Calculated properties

At the HSE06 hybrid DFT level, a random alloy of Fe0.5In1.5O3 (space group R-3c) shows a calculated energy band gap of 3.02 eV.
At the HSE06 hybrid DFT level, a random alloy of LaLuO3 (space group Ia-3) shows a calculated energy band gap of 4.96 eV. In the lab, LaLuO3 (Ia-3) shows a band gap of 5.4 eV (film, photoconductivity threshold).
At the HSE06 hybrid DFT level, a random solid solution of V₀.₈₇₅Sn₀.₁₂₅O₂ (space group Pmma, No. 51) (remark: The cell didn't keep the structure that is given, since the atoms of one kind of site moved 0.20 Å together, so its values are those of a distorted form) shows a calculated energy band gap of 2.04 eV.
At the HSE06 hybrid DFT level, a random solid solution of B₀.₉₆₇Ru₀.₀₃₃As (space group F4̄3m, No. 216) shows a calculated energy band gap of 0.75 eV.
At the HSE06 hybrid DFT level, a random solid solution of Ni₀.₇₅Mn₀.₂₅TiO₃ (space group R3̄, No. 148) shows a calculated energy band gap of 3.21 eV.
At the HSE06 hybrid DFT level, a random alloy of Zr0.625Ce0.375O2 (space group P42/nmc) shows a calculated energy band gap of 3.72 eV.
At the HSE06 hybrid DFT level, a random solid solution of HfO₁.₉₅₈Se₀.₀₄₂ (space group P2₁/c, No. 14) shows a calculated energy band gap of 4.31 eV.
At the HSE06 hybrid DFT level, a random alloy of Mg0.378Zn0.622Se (space group F-43m) shows a calculated energy band gap of 2.85 eV.